| formula | symmetry | method | volume per atom [Å^3/atom] | observed |
|---|---|---|---|---|
| GaPd$_{6}$Zr | P4/mmm, No. 123 | DFT-r2SCAN | 15.3 | - |
| NpCs$_{2}$F$_{7}$ | C2/c, No. 15 | r2SCAN+U | 18.6 | - |
| Tl4InSbCl12 | P4/mmm | r2SCAN+rVV10 | 26.9 | - |
| Ir$_{3}$VZr$_{2}$ | P6$_{3}$/mmc, No. 194 | DFT-r2SCAN | 16.5 | - |
| Rb$_{3}$O$_{4}$F | Immm, No. 71 | DFT-r2SCAN | 20.7 | - |
| GaAu$_{2}$Mg$_{2}$ | P4/mbm, No. 127 | DFT-r2SCAN | 18.5 | - |
| Zn$_{2}$Pd$_{4}$Sr$_{3}$ | C2/m, No. 12 | DFT-r2SCAN | 23.0 | - |
| La2UPuN6 | P21/c | DFT-r2SCAN | 15.2 | - |
| ULi$_{6}$KO$_{6}$ | R$\bar{3}$m, No. 166 | r2SCAN+U | 10.9 | - |
| SnTeS4 | P2/m | r2SCAN+rVV10 | 23.9 | - |
| LaRaLiS$_{3}$ | Pnma, No. 62 | r2SCAN+rVV10 | 26.5 | - |
| Zr$_{7}$Cu$_{4}$S$_{16}$ | R3m, No. 160 | DFT-r2SCAN | 21.1 | - |
| Sc$_{4}$La$_{2}$Ge$_{3}$O$_{2}$ | I4/mmm, No. 139 | DFT-r2SCAN | 20.2 | - |
| Ru$_{4}$LaP$_{3}$ | P4/mmm, No. 123 | DFT-r2SCAN | 16.2 | - |
| Ni$_{2}$ErSi$_{2}$ | I4/mmm, No. 139 | DFT-r2SCAN | 14.5 | volume = 14.84 Å³/atom (295 K, diffraction) |
| AcRb$_{3}$O$_{3}$ | Imma, No. 74 | r2SCAN+rVV10 | 24.7 | - |
| SnRhHf | F$\bar{4}$3m, No. 216 | DFT-r2SCAN | 20.9 | - |
| OsYRb$_{2}$O$_{6}$ | Fm$\bar{3}$m, No. 225 | DFT-r2SCAN | 14.4 | - |
| In4GaSn5 | Cmmm | DFT-r2SCAN | 26.0 | - |
| MnTl$_{3}$K$_{3}$O$_{8}$ | R$\bar{3}$m, No. 166 | DFT-r2SCAN | 15.7 | - |
| Ba2Mg4Zn3In | P-4m2 | DFT-r2SCAN | 27.2 | - |
| AuCa | Cmcm, No. 63 | DFT-r2SCAN | 25.2 | - |
| Rb2UBr2Cl4 | C2/m | r2SCAN+U | 34.6 | - |
| IrRhMg$_{2}$O$_{6}$ | R3, No. 146 | DFT-r2SCAN | 10.3 | - |